First-principles data

- SbScSe2Te in No. 8: HSE06+D3(BJ) theoretical E_g 0.89 eV
- wurtzite mercury sulfide in No. 186: revPBE0 theoretical E_g 1.24 eV [experimental value: HgS (P3221): band gap = 2.0 eV]
- MgHfAg4 in No. 65: r²SCAN theoretical E_g 0.00 eV
- Sr4PbS5 in No. 139, in the unit cell of Sr4CaS5: HSE06 theoretical E_g 1.94 eV
- FrCsAgInCl6 in No. 216: HISS theoretical E_g 3.10 eV
- Na3HF2 in No. 71, +1.6% strain along the [001] axis, no transverse cell relaxation: WC theoretical E_g 4.33 eV
- Zr3SnH in No. 221: PBEsol theoretical E_g 0.00 eV
- AlBP2 in No. 115: B3LYP theoretical E_g 2.09 eV
- W4Cu in No. 139: rev-vdW-DF2 theoretical E_g 0.00 eV
- LaAlPAs in No. 160, in the unit cell of TlAlPAs: MS1 theoretical E_g 1.37 eV
- ScAgCd2 in No. 225: HSEsol theoretical E_g 0.00 eV
- AlBN2 in No. 160, under biaxial strain of +1% in the (0001) plane: r²SCAN theoretical E_g 3.82 eV
- Ag2BrICl2 in No. 1: PBEsol+D3(BJ) theoretical E_g 0.00 eV
- Zn4Sb2IBr in I-4, on the lattice of Zn4As2IBr: LDA theoretical E_g 1.20 eV
- ordered SrS0.25Se0.75 in No. 65: B3PW91 theoretical E_g 3.55 eV
- In5GaP5As in No. 156: AK13 theoretical E_g 0.97 eV
- RaCaSe2 in R-3m: DD-r2SCANH theoretical E_g 3.46 eV
- B4PAs2Sb in No. 160, under biaxial strain of +1% in the (11-20) plane: HSE06 theoretical E_g 1.04 eV
- BeZnTe2 in No. 31, uniaxial strain ∥ [001]: +2.4%: r²SCAN (remark: doubtful: the k-points may have missed a band edge, or a crossing of bands) theoretical E_g 2.35 eV
- TlTeH in No. 2: B3LYP (remark: doubtful: the step to a band edge, which was taken from another method's bands, may not hold here) theoretical E_g 0.64 eV
- Li5GaO4 in P2/m: GW (G0W0 from r2SCAN) theoretical E_g 6.54 eV
- Sc2B2AlN5 in No. 160: HISS theoretical E_g 2.00 eV
- K2NaBi in No. 216: r²SCAN theoretical E_g 0.64 eV
- Mo2ZrCN2 in No. 156: TPSS theoretical E_g 0.00 eV
- Zn5NiV4O16 in No. 12: HSE06 theoretical E_g 4.41 eV
- CsNbO3 in P4mm: HSE06 theoretical E_g 3.07 eV
- ordered In0.25Al0.75As in No. 215, uniaxial strain ∥ [001]: +1.6%: DD-r2SCANH theoretical E_g 2.24 eV
- LaSeF (lanthanum fluoride selenide) in No. 166, in the unit cell of LaSF: CAM-B3LYP theoretical E_g 6.11 eV [experimental value: unstrained LaSeF (P4/nmm): band gap = 2.3 eV (powder, diffuse reflectance)]
- Au3GeBi2 in I4/mmm: optB88-vdW theoretical E_g 0.00 eV
- Mg5ZnO6 in No. 123, under an applied pressure of 4.5 GPa: mBJ theoretical E_g 4.75 eV
- V6CoSe2 in No. 189: r²SCAN theoretical E_g 0.00 eV
- half-Heusler NbIrGe: N12-SX theoretical E_g 1.37 eV